First-principles data

In experiments on AgI (F-43m), the formation enthalpy is -14.91 kcal/mol (zinc blende (γ)).
Task: estimate the revPBE+D3 result for AgI in F-43m, cubic.
Answer: formation energy -0.07 eV per atom

Task: estimate the PBE result for KInS2 in C2/c.
Answer: formation energy -0.96 eV per atom

Q: What does revPBE+D3 give for Zr2InC MAX phase?
A: The formation energy is -0.77 eV per atom.

Experimentally, Cu2ZnSnSe4 (I-4) has a formation enthalpy of -392 kJ/mol, or -0.5079 eV/atom (calorimetry of direct synthesis from the elements).
Task: estimate the SCAN result for Cu2ZnSnSe4 in I-42m, tetragonal.
Answer: formation energy -0.41 eV per atom

Measurements on Na5Al3F14 (P4/mnc) find a formation enthalpy of -7580 kJ/mol (298 K, thermochemical tables).
Q: What does LDA give for chiolite Na5Al3F14?
A: The formation energy is -3.47 eV per atom.

When Sc5Si3 (P63/mcm) is measured, the formation enthalpy is -719.1 kJ/mol (solute-solvent drop calorimetry at 1473 K).
Q: What does PBE give for Sc5Si3 in P63/mcm?
A: The formation energy is -0.77 eV per atom.

Task: estimate the LDA result for Cs2HgSe2 in Pbam, orthorhombic.
Answer: formation energy -0.88 eV per atom

Measurements on CeAl2 (Fd-3m) find a formation enthalpy of -42 kcal/mol (298 K).
Task: estimate the MS2 result for CeAl2 in Fd-3m.
Answer: formation energy -0.49 eV per atom

Q: What does HSE06+D3 give for Cs2Hg3I8 in Cm, monoclinic (remark: it relaxed far from the starting structure)?
A: The formation energy is -0.81 eV per atom.

Task: estimate the vdW-DF2 result for SrCu2O2 in I4_1/amd, tetragonal.
Answer: formation energy -1.70 eV per atom

Task: estimate the r2SCAN result for spinel Sn3N4.
Answer: formation energy 0.08 eV per atom

In the lab, Tl2SeO4 (Pnma) shows a formation enthalpy of -151 kcal/mol (298 K).
Task: estimate the revPBE+D3 result for beta-K2SO4-type Tl2SeO4 (remark: D3 may have made this false).
Answer: formation energy -0.93 eV per atom

Q: What does r2SCAN give for half-Heusler LaPdBi?
A: The formation energy is -1.10 eV per atom.

Task: estimate the PBEsol result for Ag2In2GeSe6 in Cc, monoclinic.
Answer: formation energy -0.32 eV per atom

Task: estimate the optB88-vdW result for SrTa2O6 in Pnma, orthorhombic.
Answer: formation energy -3.31 eV per atom

In the lab, SnSe (Pnma) shows a formation enthalpy of -94.1 kJ/mol (298 K).
Q: What does BEEF-vdW, with its ensemble's spread give for alpha-SnSe in Pnma?
A: The formation energy is -0.47 eV per atom.

In the lab, OsSe2 (Pa-3) shows a formation enthalpy of -120.1 kJ/mol, or -0.4149 eV/atom (298.15 K).
Q: What does OFR2 give for OsSe2 in Pa-3, cubic?
A: The formation energy is -0.26 eV per atom.

Q: What does r2SCAN+D4 give for Sc3CrO6 in R-3, rhombohedral?
A: The formation energy is -3.57 eV per atom.

Task: estimate the B3LYP result for PbFeO(BO3) in Pnma.
Answer: formation energy -1.98 eV per atom

In the lab, Cd3As2 (I41/acd) shows a formation enthalpy of -38.1 kJ/mol.
Task: estimate the r2SCAN+D4 result for alpha-Cd3As2 in I4_1/acd, tetragonal.
Answer: formation energy -0.17 eV per atom

Measurements on ZnF2 (P42/mnm) find a formation enthalpy of -764.4 kJ/mol, or -2.641 eV/atom (298 K, fluorine bomb calorimetry).
Task: estimate the rev-vdW-DF2 result for rutile ZnF2 in P4_2/mnm, tetragonal.
Answer: formation energy -2.40 eV per atom

Q: What does r2SCAN give for Zn2PN3 in Cmc2_1, orthorhombic?
A: The formation energy is -0.52 eV per atom.

Experimentally, TiB2 (P6/mmm) has a formation enthalpy of -72 kcal/mol (298 K).
Q: What does vdW-DF-cx give for AlB2-type TiB2 in P6/mmm?
A: The formation energy is -1.12 eV per atom.

In experiments on EuF2 (Fm-3m), the formation enthalpy is -1188 kJ/mol.
Q: What does PBE+D3 give for fluorite EuF2?
A: The formation energy is -3.81 eV per atom.